We ran AM05 on Sr2Mg2ZnCu3Si4 in Cm (remark: doubtful: it includes the strain energy of another functional's geometry) and found that its energy of formation is -0.3 eV/atom.
We ran SevenNet-0 (machine-learned potential) on 9R-BaGeO₃ and found that its energy of formation is -2.2 eV/atom.
When orthorhombic Al₄PtCa in Cmcm, no. 63 is calculated with DFT (PBEsol), the energy of formation is -0.6 eV/atom.
We ran r2SCAN meta-GGA on trigonal Y₂Mg₄Ca₃ in P3̄m1, no. 164 and found that its energy of formation is 0.0 eV/atom.
When orthorhombic PbKF₂Br in Cmcm, no. 63 is calculated with HSE06 hybrid DFT, the energy of formation is -2.2 eV/atom.
We ran TM on Sc2SSe2 in Immm (remark: doubtful: it includes the strain energy of another functional's geometry) and found that its energy of formation is -1.8 eV/atom.
We ran r2SCAN+rVV10 on a nanosheet of monoclinic SnMn₂S₆ in C2/m, no. 12 (layer number N = 1) and found that its energy of formation is -0.7 eV/atom.
When rhombohedral Ni₂TeSe₃ in R3̄m, no. 166 is calculated with rVV10, the energy of formation is -0.2 eV/atom.
When monoclinic Al₂GaInB₂As₆ in Pm, no. 6 is calculated with DFT (PBEsol), the energy of formation is -0.1 eV/atom.
When MgZnV2O6 in Amm2 is calculated with TM, the energy of formation is -2.3 eV/atom.
We ran r2SCAN+rVV10+SOC on orthorhombic PtSi and found that its energy of formation is -0.7 eV/atom. Experimentally, it has a formation enthalpy of -120 kJ/mol (298.15 K).
When monoclinic Al₂Zn₄AgCuSe₈ in Cm, no. 8 is calculated with HSE06 hybrid DFT, the energy of formation is -0.8 eV/atom.
We ran MACE-MPA-0 (machine-learned potential) on tetragonal Rh₄MnTi₅ in P4/mmm, no. 123 and found that its energy of formation is -0.7 eV/atom.
We ran r2SCAN meta-GGA on monoclinic Sn₂Ag₄SrBaS₄Se₄ in P2, no. 3 and found that its energy of formation is -0.9 eV/atom.
When orthorhombic Nb₃TaN₄ in Imm2, no. 44 is calculated with PET-OMAD-S (machine-learned potential), the energy of formation is -1.4 eV/atom.
When Hf4ZrS8Te2 in C2/m is calculated with r2SCAN meta-GGA (remark: doubtful: it includes the strain energy of another functional's geometry), the energy of formation is -1.6 eV/atom.
We ran PET-OMat-S (machine-learned potential) on monoclinic Cu₆Ni₄Rh₃Co in Pm, no. 6 and found that its energy of formation is 0.0 eV/atom.
When CaZnAl in Imm2 is calculated with BLYP (remark: doubtful: it includes the strain energy of another functional's geometry), the energy of formation is -0.4 eV/atom.
When Hf2NiAg3 in P4mm is calculated with AM05 (remark: doubtful: it includes the strain energy of another functional's geometry), the energy of formation is -0.1 eV/atom.
We ran HSE06 hybrid DFT on monoclinic In₂CuAg₂Au₃ in Cm, no. 8 (remark: doubtful: it includes the strain energy of another functional's geometry) and found that its energy of formation is 0.0 eV/atom.
When tetragonal Fe₂MoV₅ in I4/mmm, no. 139 is calculated with HSE06 hybrid DFT, the energy of formation is 0.1 eV/atom.
When rhombohedral Ni₅Fe₃ in R3m, no. 160 is calculated with DFT (PBEsol), the energy of formation is 0.0 eV/atom.
We ran HSE06 hybrid DFT on B19 PdTi (remark: doubtful: it includes the strain energy of another functional's geometry) and found that its energy of formation is -0.6 eV/atom.
We ran DFT (PBEsol) on tetragonal Pd₂RuSc₃ in P4/mmm, no. 123 and found that its energy of formation is -0.8 eV/atom.